compound, symmetry, case, functional, remark, result, measured
B₃NPAs, P3m1, -, LDA, -, crystal density 4.130 g/cm³; average nearest-neighbor distance ⟨d_NN⟩ 1.790 Å; unit-cell parameter a 3.066 Å; lattice parameter c 7.521 Å; mean first-shell distance at the B site 1.872 Å, -
Cr₂MnSbO₆, R3, -, PBE+U, -, E_form -2.05 eV atom⁻¹, -
PbMg2Se3, P-3m1, -, PBE, doubtful, average electronic part of the relative permittivity 9.429; static refractive index n(0) averaged over directions 3.071, -
AlN, Fm-3m, -, PBEsol, -, calculated energy band gap 4.54 eV, "AlN (wurtzite, P63mc): band gap 6.2 eV (298 K)"
CaMg4Mn, P-6m2, -, PBE, doubtful, average nearest-neighbor distance ⟨d_NN⟩ 3.048 Å, -
InGaPSb, Pm, -0.75% uniaxial deformation along [100], PBEsol, -, maximum distance from Sb to its first-shell neighbors 2.764 Å, -
MnS, I-4m2, -1.5% (001) biaxial strain, PBE, -, unit-cell parameter a 3.854 Å; lattice parameter c 5.489 Å; crystal density 3.545 g/cm³; average nearest-neighbor distance ⟨d_NN⟩ 2.365 Å; min. Mn–1NN distance 2.365 Å; maximum distance from Mn to its first-shell neighbors 2.365 Å, unstrained MnS (Fm-3m): density 4.04 g/cm³ (293 K)
NbGaBi, Cc, -, PBE, -, V/N 22.1 Å³ per atom, -
WP₂, Cmc2₁, shear strain of +2.4% between the [010] and [001] directions, PBEsol, -, calculated energy band gap 0.00 eV, "unstrained WP2 (Cmc21): band gap 0 eV (a metal, no gap)"
Ir₂Pt₂GeSi₃, Pm, -, rSCAN, doubtful: it includes the strain energy of another functional's geometry, E_form -0.68 eV atom⁻¹, -
Eu₂Sc₂CAs₂, P-6m2, -, PBEsol, -, calculated energy band gap 0.00 eV, -
C, R-3m, -, WC, doubtful: it includes the strain energy of another functional's geometry, energy relative to the diamond cubic phase -34.14 meV/atom, -
AuCuSn₂, Imm2, -1.5% uniaxial deformation along [010], PBEsol, -, unit-cell parameter a 4.292 Å; unit-cell edge length b 10.34 Å; lattice parameter c 7.327 Å; crystal density 10.18 g/cm³; average nearest-neighbor distance ⟨d_NN⟩ 2.619 Å; min. Cu–1NN distance 2.429 Å, -
PbHfSb₂S₂, P4mm, -, PBE, doubtful, density of states within about 0.2 eV of the Fermi energy 0.025 states/eV per atom, -
Na7AgB4O10, P1, -, PBE, -, calculated minimum direct band gap 2.708 eV, -
BAlN₂, P3m1, -, HSE06, -, calculated energy band gap 5.50 eV, -
ordered MoSe₀.₅Te₁.₅, P3m1, -1.5% (0001) biaxial strain, PBE+D3(BJ), -, V/N 22.4 Å³ per atom, -
InBBi₂, R3m, -, PET-MAD-S 1.6 (machine-learned potential), -, E_form 0.54 eV atom⁻¹, -
Na₂ZnSiO₄, Pc, -2.4% (001) biaxial strain, r2SCAN, -, calculated minimum direct band gap 4.214 eV, -
SrCaTi₂O₆, I-42m, -1% uniaxial deformation along [110], CHGNet 0.3.0 (machine-learned potential), -, V/N 11.9 Å³ per atom, -
ScB₇P₈, Imm2, -, PBE+D3(BJ), -, crystal density 2.686 g/cm³; average nearest-neighbor distance ⟨d_NN⟩ 1.939 Å; unit-cell parameter a 3.285 Å; unit-cell edge length b 23.08 Å; lattice parameter c 6.007 Å; average Sc-site bond length (3 nearest neighbors) 2.224 Å, -
SnGe2O6, C2, -1.2% biaxial strain in the (001) plane, HSE06@PBE, -, calculated energy band gap 4.46 eV, -
TiCo, Pm-3m, under 12 GPa pressure, PBEsol, doubtful, density of states within about 0.2 eV of the Fermi energy 1.160 states/eV per atom; highest spin moment of any atom 0.521 μ_B; unscreened plasma energy averaged over polarisation directions 5.964 eV, -
YLuAl₂O₆, P-3m1, -, SCAN, -, CBM effective mass 0.39 m₀, -
BaMg14Ga, Amm2, "+1% biaxial strain in the (010) plane, other dimensions held", LDA, -, average nearest-neighbor distance ⟨d_NN⟩ 3.039 Å; min. Mg–1NN distance 2.817 Å; maximum distance from Mg to its first-shell neighbors 3.473 Å, -
PbTe, P6₃/mmc, -, revPBE, -, calculated minimum direct band gap 1.124 eV, "PbTe (rocksalt, Fm-3m): smallest direct gap 0.32 eV (300 K, direct)"
Ta2VC3, C2/c, -, SCAN, doubtful: it includes the strain energy of another functional's geometry, E_form -0.57 eV atom⁻¹, -
TlAl₂CAs, P4mm, +2% (001) biaxial strain, PBEsol, -, unit-cell parameter a 3.921 Å; lattice parameter c 6.675 Å; crystal density 5.587 g/cm³; average nearest-neighbor distance ⟨d_NN⟩ 2.280 Å; min. As–1NN distance 2.515 Å; maximum distance from As to its first-shell neighbors 2.515 Å, -
YCuF2Cl2, P4mm, -, PBE+D3(BJ), -, calculated minimum direct band gap 1.829 eV, -
HgZnSSe, R3m, +3% biaxial strain in the (0001) plane, Stillinger-Weber (force field), -, V/N 24.8 Å³ per atom, -
ScAlO₃, R3, -1% (0001) biaxial strain, PBEsol, -, out-of-plane strain normal to (0001) 0.789 %, -
ordered Sn₀.₇₅Ge₀.₂₅O₂, C2/m, -, LDA, -, calculated minimum direct band gap 0.658 eV, -